Simulation summary

r2SCAN meta-GGA predicts that Sc4TaNbCo6 (I4/mmm, #139) has a bulk modulus of 128 GPa.
HSE06 hybrid DFT predicts that RbKGe2H6 (Pm, #6) has a computed band gap of 3.21 eV.
r²SCAN+SOC predicts that HfZr3Pb2As2 (P3m1) has a computed band gap of 0.00 eV.
r2SCAN meta-GGA gives InGaAl2O6 (Cm) a static permittivity of 13.6.
DFT (PBEsol) predicts that Zr3TaAl2C2 (P-3m1, #164) has a volume of 16.2 Å³/atom.
HSE06 hybrid DFT gives Ti4CdSiC2 (P-6m2, #187) an energy of formation of -0.80 eV/atom.
DFT-LDA gives Rb2CuPo2 (Ibam, #72) (+1% (001) biaxial strain) a density of states within about 0.2 eV of the Fermi level of 0.910 states/eV per atom.
HSE06 hybrid DFT gives Th4N2Bi2SO (C222, #21) (+1% (100) biaxial strain) a computed band gap of 0.61 eV.
r²SCAN+rVV10 predicts that C4H10Cl2N10Zn (C2/c, #15) (at 4 GPa) has a longest distance from Zn to its first shell of neighbours of 1.975 Å and a change in volume of -13.51 %.
RPA@r²SCAN gives BaPt (P63/mmc) (remark: doubtful: it includes the strain energy of another functional's geometry) an energy of formation of -0.80 eV/atom.
BEEF-vdW predicts that LiAl2TaO6 (R-3, #148) has an energy of formation of -2.81 eV/atom.
PBEsol0 gives Cd2Hg2S3Se (Pm, #6) (-0.75% (010) biaxial strain) a computed smallest direct gap of 1.479 eV.
DFT-LDA predicts that Rn (Im-3m, #229) (at 3 GPa) has a computed band gap of 4.32 eV.
r2SCAN meta-GGA gives LuCr2Ga2 (I4/mmm, #139) a density of states within about 0.2 eV of the Fermi level of 0.493 states/eV per atom and a largest spin moment on one atom of 3.192 μB.
DFT-LDA gives MoS2 (P-6m2, #187) (at 2 GPa) a volume of 16.9 Å³/atom. As measured, MoS2 (R3m) at ambient pressure has a volume of 17.61 Å³/atom (diffraction).
r2SCAN meta-GGA gives CaLaSeS (P4mm) (remark: without LO-TO splitting) a top optical phonon of 263 cm-1.